Computed values

HgGaS2 [P-6m2] was studied in r²SCAN+D3(BJ)-ATM+SOC, where its volume equals 25.1 Å^3/atom.

Within PBE, NdVZn5 [Pnma] is found to have a cell parameter a of 8.451 Å, a b-axis lattice constant of 5.293 Å and a c lattice constant of 10.87 Å.

Within PBE+D3(BJ), Hf2ZrS6 [C2/m] ((001) plane strained biaxially by -4.5%) (remark: without LO-TO splitting) is found to have a top zone-centre optical mode of 349 1/cm.

As measured, unstrained CoGa (Pm-3m) has a volume of 11.92 Å³/atom (diffraction). B2 CoGa [Pm-3m] ((110) plane strained biaxially by +3%) was studied in PBE, where its volume equals 12.4 Å^3/atom.